When Sr8Ni11Rh intermetallic in P-3m1, #164 is calculated with r2SCAN+rVV10, the ⟨γ⟩_Wulff is 0.78 J m-2, the Wulff area fraction of the main facet family is 46 %, the flatness of the equilibrium crystal habit is 2.23, the elongation of the equilibrium morphology is 1, the sphericity (Wulff construction) is 0.84 and the 5 nm particle formation energy is 0.131 eV/atom. We ran DD-r2SCANH with spin-orbit coupling on GeSeS in P21/c, #14 and found that its DD-r2SCANH minimum direct gap minus fundamental gap is 0.16 eV. We ran PBEsol ΔSCF, scaled to measurement on lanthanum aluminum oxide (La4Al6O15) in C2/c, #15 and found that its estimated E_abs (Ce³⁺, lowest 4f→5d) is 3.82 eV. When the (10-11) surface of europium palladium silicide (Eu2Pd6Si) in R-3m, #166 is calculated with RPBE (remark: on (10−11), next to Eu and Pd), the DFT-RPBE energy of side-by-side CO2 dissociation products is 0.42 eV. When Sr2Ca4OF10 in R-3m, #166 is calculated with r2SCAN meta-GGA, the theoretical density is 3.70 g/cm^3 and the cohesion energy is 5.45 eV/atom. We ran r2SCAN meta-GGA on LuZr2TaPbC3 in P63mc, #186 and found that its formation energy is -0.8 eV/atom. When Al4SeS3 in P63/mmc is calculated with r2SCAN+rVV10, the bulk modulus K is 34 GPa. We ran r2SCAN meta-GGA on MnCdZn14Ge16As24P8 in P1, #1 and found that its bulk modulus K is 72 GPa. When strontium iridium oxide (Sr3IrO6) in R-3, #148 is calculated with r2SCAN+rVV10 (remark: with most of the surface rearranged), the ⟨γ⟩_Wulff is 0.98 J m-2, the Wulff area fraction of the main facet family is 55 %, the flatness of the equilibrium crystal habit is 1, the elongation of the equilibrium morphology is 1.16, the sphericity (Wulff construction) is 0.93 and the 5 nm particle formation energy is -2.184 eV/atom. When Ra2N in R-3m is calculated with r2SCAN+rVV10, the formation energy is -0.4 eV/atom. When the (001) surface of Ba6Mo5O20(AsO4) in P-1 is calculated with the study of adsorption in HSE06+D4 (starting from r2SCAN's structures), the adsorption energy E_ads of H2O calculated using HSE06 with the D4 dispersion correction is -0.79 eV. We ran r2SCAN meta-GGA on Nb11VB23H in Cm and found that its formation energy is -0.7 eV/atom. We ran r2SCAN meta-GGA on the (0 0 1) surface of K2Na13 intermetallic in P42/mnm, #136 and found that its surface energy γ is 0.2 J m-2. When Cu3SbS3 in P212121, #19 is calculated with r2SCAN meta-GGA, the theoretical density is 5.06 g/cm^3, the signed distance to the hull of all other phases (positive above) is 38 meV per atom and the cohesion energy is 3.56 eV/atom. In the lab, Cu3SbS3 (skinnerite, P21/c) shows a density of 5.1 g/cm³ (calculated from X-ray cell). We ran r2SCAN meta-GGA on monoclinic Ta6S and found that its bulk modulus K is 205 GPa. When the (210) surface of Pt2Be2Zn in P4/mbm is calculated with r2SCAN meta-GGA (remark: on (210), C next to Be, H to Pt), the r2SCAN energy of CH4 fragments coadsorbed on neighboring sites is 0.02 eV.